Computed values

Task: estimate the HSEsol result for gamma-Sn3N4.
Answer: average volume per atom 12.8 Å^3/atom

Task: estimate the PBE+D3 result for Cs2MgGe3Se8 in P212121.
Answer: average volume per atom 30.5 Å^3/atom
Experimentally, it has a volume of 30.95 Å³/atom (293 K, diffraction).

Q: What does r²SCAN+D3 give for calcite CaCO3 in R-3c, no. 167?
A: The average volume per atom is 12.1 Å^3/atom.
Experimentally, it has a volume of 12.25 Å³/atom (297 K, diffraction).

Task: estimate the vdW-DF3-opt2 result for Pb2VO8Se2Cl in P21, no. 4.
Answer: average volume per atom 15.6 Å^3/atom
In the lab, Pb2VO8Se2Cl (P21) shows a volume of 15.75 Å³/atom (293 K, diffraction).

Q: What does HSE06 give for rock-salt CsF in Fm-3m, no. 225?
A: The average volume per atom is 27.9 Å^3/atom.
Measurements on it find a volume of 27.11 Å³/atom (diffraction).

Task: estimate the BEEF-vdW result for CoS2 in Pa-3.
Answer: average volume per atom 14.3 Å^3/atom
When it is measured, the volume is 14.16 Å³/atom (295 K, diffraction).

Task: estimate the vdW-DF-cx result for InAs.
Answer: average volume per atom 28.4 Å^3/atom
Experiment gives it a volume of 27.79 Å³/atom (diffraction).

Task: estimate the optB88-vdW result for CuLa3GeSe7 in P63, no. 173.
Answer: average volume per atom 25.9 Å^3/atom
As measured, it has a volume of 25.46 Å³/atom (diffraction).

Q: What does PBEsol give for L21 MnFe2Si?
A: The average volume per atom is 10.5 Å^3/atom.
In experiments on it, the volume is 10.92 Å³/atom (diffraction).

Task: estimate the r²SCAN+D3 result for Ga5Ba4LiSe12 in P-421c, no. 114.
Answer: average volume per atom 27.5 Å^3/atom
In experiments on Ga5Ba4LiSe12 (P-421c), the volume is 27.35 Å³/atom (93 K, diffraction).

Q: What does BLYP give for Ru?
A: The average volume per atom is 14.4 Å^3/atom.
In the lab, it shows a volume of 13.57 Å³/atom (diffraction).

Task: estimate the revPBE+D3 result for rock-salt LuN.
Answer: average volume per atom 13.1 Å^3/atom
As measured, it has a volume of 13.53 Å³/atom (diffraction).